{"formula": "ScPS4", "sg": "P-1", "case": "-2.25% biaxial strain in the (001) plane", "xc": "MN15", "calculated band gap [eV]": 4.51}
{"formula": "Ni6CoSb", "sg": "P4/mmm", "case": "+1% biaxial strain in the (110) plane", "xc": "DFT (PBEsol)", "net magnetic moment [μB per atom]": 0.51}
{"formula": "IrBaK2O4", "sg": "I-4m2", "case": "-1% biaxial strain in the (001) plane", "xc": "M06-SX", "calculated band gap [eV]": 2.91}
{"formula": "MgCd3Zn2S6", "sg": "P3m1", "xc": "TASK", "calculated band gap [eV]": 3.01}
{"formula": "Ho2CN2O2", "sg": "P-3m1", "case": "at 5 GPa", "xc": "TASK", "net magnetic moment [μB per atom]": 1.14}
{"formula": "Mg4CdZnS6", "sg": "P2/m", "xc": "DFT (PBEsol)", "lowest optical phonon at the zone centre (negative if imaginary) [cm⁻¹]": 69.07, "mean electronic relative permittivity": 6.607, "long-wavelength refractive index (mean over directions)": 2.571}
{"formula": "Pd2ZrZn", "sg": "P63/mmc", "xc": "DFT (PBEsol)", "calculated band gap [eV]": 0.00}
{"formula": "In3Ga5N7Sb", "sg": "Pm", "xc": "PBEsol+D3(BJ)", "calculated band gap [eV]": 0.00}
{"formula": "K2H4CoSe2O10", "sg": "P-1", "xc": "DFT (PBEsol)", "net magnetic moment [μB per atom]": 0.16}
{"formula": "Hf4TaN4", "sg": "I4/m", "xc": "optB88-vdW", "calculated band gap [eV]": 0.00}
{"formula": "Cs4Au2PSb", "sg": "Amm2", "xc": "DFT (PBEsol)", "remark": "doubtful", "mean electronic relative permittivity": 7.404, "long-wavelength refractive index (mean over directions)": 2.721}
{"formula": "Ag2CdSiS2Se2", "sg": "C2", "case": "+1.6% uniaxial strain along [010]", "xc": "r2SCAN+D3(BJ)", "hole mass (harmonic mean over directions) [m_e]": 1.070}
{"formula": "LuSF", "sg": "R-3m", "case": "+1.12% shear strain between [0001] and [11-20]", "xc": "HSE06 hybrid DFT", "calculated smallest direct gap [eV]": 4.307, "hole mass (harmonic mean over directions) [m_e]": 0.536}
{"formula": "In5Au3Ag3Sn", "sg": "P3m1", "xc": "N12", "calculated band gap [eV]": 0.00}
{"formula": "ordered In0.5Ga0.5N", "sg": "R-3m", "xc": "HSE06 hybrid DFT", "calculated smallest direct gap [eV]": 1.885, "expt.": "In0.5Ga0.5N (alloy, wurtzite, P63mc): band gap = 1.75 eV (film, 295 K, optical absorption)"}
{"formula": "NiTa3", "sg": "Pm-3n", "xc": "vdW-DF-cx", "volume [Å³ per atom]": 16.1}
{"formula": "InAu6Sb", "sg": "Pmm2", "case": "+3% uniaxial strain along [100], other dimensions held", "xc": "DFT-LDA", "remark": "doubtful: the k-mesh, or the interpolation on it, may be too coarse", "density of states within about 0.2 eV of the Fermi level [states/eV per atom]": 0.313}
{"formula": "Sc2Y2O", "sg": "P4/mmm", "case": "at 8 GPa", "xc": "LAK", "density of states within about 0.2 eV of the Fermi level [states/eV per atom]": 0.894}
{"formula": "1T-NbSe2", "case": "+2.4% uniaxial strain along [1-100], other dimensions held", "xc": "HSE06+D3(BJ)", "calculated band gap [eV]": 0.00, "expt.": "unstrained NbSe2 (trigonal prismatic polymorph): band gap = 0 eV (a metal, no gap)"}
{"formula": "Ni5CoFeMn", "sg": "Amm2", "xc": "DFT (PBEsol)", "formation energy [eV per atom]": -0.06}
{"formula": "4H-ZnS", "case": "+1% uniaxial strain along [0001]", "xc": "LAK", "calculated band gap [eV]": 3.28, "expt.": "unstrained ZnS (4H, P63mc): band gap = 3.85 eV"}
{"formula": "ordered Sn2Ge0.5Si0.5C", "sg": "Pm", "xc": "r2SCAN meta-GGA", "lattice constant a [Å]": 6.442, "lattice constant b [Å]": 3.932, "lattice constant c [Å]": 7.109, "density [g/cm³]": 5.530, "mean distance to the nearest neighbour [Å]": 2.138, "β of the conventional cell [°]": 90.84}
{"formula": "Ta2SrAs2O11", "sg": "Cm", "xc": "r2SCAN meta-GGA", "mean electron effective mass [electron masses]": 0.87}
{"formula": "ZnAuY4", "sg": "P4/mmm", "xc": "MACE-MPA-0 (machine-learned potential)", "lowest optical phonon at the zone centre (negative if imaginary) [cm⁻¹]": 47.20}